DFT results

## ScZrIn, (100) surface slab, approximately 8 Å thick, with Tl on the outermost In sites
r2SCAN results
electron work function: 3.03 eV

## Hf6CN5 in #10, neutral O interstitial defect, 24-atom cell, chemical potentials of the pure elements
PBEsol results
formation energy E_f: 0.15 eV

## SrAu2Sn2 in P21/m, (010) surface, 9.2 Å film
HSE06 results
density of states within about 0.2 eV of the Fermi energy: 0.413 states/eV per atom

## LuSn2, (001) surface slab, approximately 8 Å thick, with Y on the outermost Lu sites
PBEsol results
remark: doubtful
density of states within about 0.2 eV of the Fermi energy: 0.502 states/eV per atom

## Au4Ag in #139, In-for-Ag substitution, 1 out of 5
HSE06 results
remark: doubtful
substitutional energy: -0.50 eV

## TaTi7Ru6Cu2 in C2/m, far pair
r2SCAN+SOC results
remark: doubtful: it includes the strain energy of another functional's geometry
pair interaction energy E_int (negative values indicate attraction): 0.136 eV

## La2Pd3TiSn4 in #21
vdW-DF2 results
density of states within about 0.4 eV of the Fermi energy: 0.601 states/eV per atom

## GaAl2N3 in Cc
r2SCAN results
photon energy at which the absorption coefficient reaches 10 μm⁻¹: 5.074 eV
optical reflectivity at a wavelength of 589 nm: 13.83 %
refractive index n (λ = 589 nm): 2.184
optical constant k at λ = 589 nm: 0.000
refractive index n (λ = 193 nm): 2.914
optical constant k at λ = 193 nm: 0.642
expt.: GaAl2N3 (alloy, P63mc): refractive index 2.211 (film, along c, prism coupling at 632.8 nm)

## Sn3Ge8Si in #25, In-for-Sn substitution (next to 2 Si and 2 Sn), 1 out of 12
PBEsol results
substitutional energy: 0.11 eV

## Cs2Ni3S4 in P63/mmc, Se substituting for S (site 1 of 2), 1 in 16
r2SCAN+rVV10 results
substitutional energy: 0.43 eV

## ordered MgZr0.5Ti0.5O3 in #146
SevenNet-0+D3(BJ) (machine-learned potential) results
heat of formation: -3.09 eV/atom

## MgSnGe2O6 in #146, free-standing 2D crystal, layer count 1
HSE06 results
remark: doubtful
CBM depth below vacuum: 1.94 eV

## TiPt2Cu in #123, (110) face, 4.6 Å thick layer
optB88-vdW results
density of states within about 0.2 eV of the Fermi energy: 0.414 states/eV per atom

## ScPdGa4 in #11, Zn-for-Ga substitution (5-fold site), 1 out of 16
PET-MAD-S 1.6 (machine-learned potential) results
substitutional energy: 0.12 eV

## Rh5CuAl4 in #123, (110) face, 8.4 Å thick layer
HISS results
electron work function: 4.71 eV

## CsMo3S3 in #176, Ru-for-Mo substitution, 1 out of 12
PBEsol results
lattice parameter a: 9.236 Å
lattice parameter c: 4.392 Å
mean dopant-site bond length (CN = 10): 2.596 Å
relative change in volume per atom: -0.499 %